At the PBEsol level, Fe7Mn (space group Im-3m) shows an elastic stiffness coefficient c44 of 148.3 GPa, a largest on-site spin moment of 2.119 μ_B, a VRH Poisson's ratio of 0.308, a polycrystalline P-wave velocity of 6.659 km/s, a shear sound speed (polycrystalline) of 3.511 km/s and a Debye temperature from elastic constants of 528.9 K. According to MS-B86bl, MgSrCu2 (space group P63/mmc) (on the lattice of MgLaCu2) has a D(E) averaged from about 0.2 eV below to about 0.2 eV above E_F of 0.455 states/eV per atom. According to r²SCAN-L, α′-Ag3In (space group Pm-3m) (+1.12% shear strain between [001] and [110]) has a D(E) averaged from about 0.2 eV below to about 0.2 eV above E_F of 0.311 states/eV per atom, an average v_F of 11.98 10⁵ m/s, an energy difference ΔE with respect to the unstrained lattice of -0.027 meV per atom and a tangential stress of 0.109 GPa. According to HSE06, La2Cu2GeAl (space group P-6m2, hexagonal) (same cell size and shape as La2Cu2GeSn) has a calculated VBM–CBM gap of 0.00 eV. At the PBEsol level, NbZrC2 (space group R-3m, rhombohedral) shows a D(E) averaged from about 0.2 eV below to about 0.2 eV above E_F of 0.314 states/eV per atom, an average v_F of 6.369 10⁵ m/s, a direction-averaged Drude plasma frequency of 5.551 eV, a Drude ħω_p (ab-plane component) of 5.428 eV, an ω_p ∥ c of 5.790 eV and a mean ρ_0 × λ over crystal directions of 10.93 10⁻¹⁶ Ω m². At the r2SCAN level, ordered Sn0.5Ge0.25Si0.25 (space group P3m1, trigonal) ((11-20) in-plane biaxial strain of -0.75%) shows a cell length a of 4.229 Å, a c of 7.106 Å, a calculated density of 5.067 g/cm^3, a mean NN distance of 2.575 Å, a shortest Sn nearest-neighbour distance of 2.587 Å and a longest Sn–neighbour distance in the first coordination sphere of 2.729 Å. At the HSE06 level, AlScF6 (space group R-3, rhombohedral) shows a calculated VBM–CBM gap of 9.29 eV. At the optB88-vdW level, Pt3Pd3La4Li2 (space group I4/mmm, tetragonal) (remark: doubtful: it includes the strain energy of another functional's geometry) shows a formation energy per atom of -0.86 eV atom⁻¹. At the r2SCAN level, Al2PtIr (space group P4/mmm, tetragonal) shows a cell volume per atom of 13.9 Å³ per atom. According to PBEsol, Ti2Si5C7 (space group R3m, rhombohedral) has an electron effective mass of 0.52 m0. At the HSE06 level, BiSc4Te4 (space group C2/m, monoclinic) shows a D(E) averaged from about 0.2 eV below to about 0.2 eV above E_F of 0.285 states/eV per atom. According to mTASK, ordered Sn0.5Si0.5O2 (space group Cmmm, orthorhombic) (15 GPa) has a calculated VBM–CBM gap of 4.80 eV. At the PET-MAD-S 1.6 (machine-learned potential) level, Al2La2Se (space group R-3m, rhombohedral) shows an elastic stiffness coefficient c44 of 39.42 GPa, a VRH Poisson's ratio of 0.266, a polycrystalline P-wave velocity of 4.602 km/s, a shear sound speed (polycrystalline) of 2.599 km/s and a Debye temperature from elastic constants of 286.5 K. According to HSE06, B20 nickel monosilicide (space group P213, cubic) (uniaxially strained by -2.4% along [111]) has a calculated VBM–CBM gap of 0.00 eV. Measurements on unstrained NiSi (Pnma) find a band gap of 0 eV (a metal, no gap). According to optB86b-vdW, Pt2BaBAs (space group I4mm, tetragonal) has a cell volume per atom of 19.9 Å³ per atom. At the optB86b-vdW level, ordered PtSe1.2Te0.8 (space group P3m1, trigonal) (1.5 GPa) shows a calculated VBM–CBM gap of 0.00 eV. According to HSE03, hexagonal CoMnGe (space group P63/mmc, hexagonal) has a calculated VBM–CBM gap of 0.00 eV. According to LDA, Al3PAs2 (space group I-4m2) (+1.6% biaxial strain in the (110) plane) has a cell volume per atom of 21.9 Å³ per atom. At the MS-B86bl level, AlTi2N (space group P63/mmc, hexagonal) ((0001)-plane biaxial strain: +1%, cell clamped out of plane) shows a D(E) averaged from about 0.2 eV below to about 0.2 eV above E_F of 0.453 states/eV per atom, an energy difference ΔE with respect to the unstrained lattice of 3.011 meV per atom and an average in-plane stress (σ_xx + σ_yy)/2 (tensile > 0) of 3.661 GPa. According to LDA, rocksalt titanium carbide (uniaxially strained by -1.5% along [001]) has a lowest optical phonon frequency at Γ (imaginary shown as negative) of 547.0 cm⁻¹. According to r2SCAN, PbHgAg2Te4 (space group I-42m, tetragonal) has a cell volume per atom of 34.8 Å³ per atom. At the PBEsol level, fcc copper (under uniaxial strain of +2% in the [110] direction, other dimensions fixed) shows an intrinsic resistivity at 300 K of 1.8 micro-ohm cm. Measurements on unstrained Cu (Fm-3m) find a resistivity of 1.68 μΩ cm (bulk). According to LDA (VWN), Mo6VTi (space group P4/mmm, tetragonal) has a D(E) averaged from about 0.2 eV below to about 0.2 eV above E_F of 0.607 states/eV per atom. According to MACE-MPA-0 (machine-learned potential), AlZn3Mg2 (space group R-3m, rhombohedral) has a cell volume per atom of 17.2 Å³ per atom.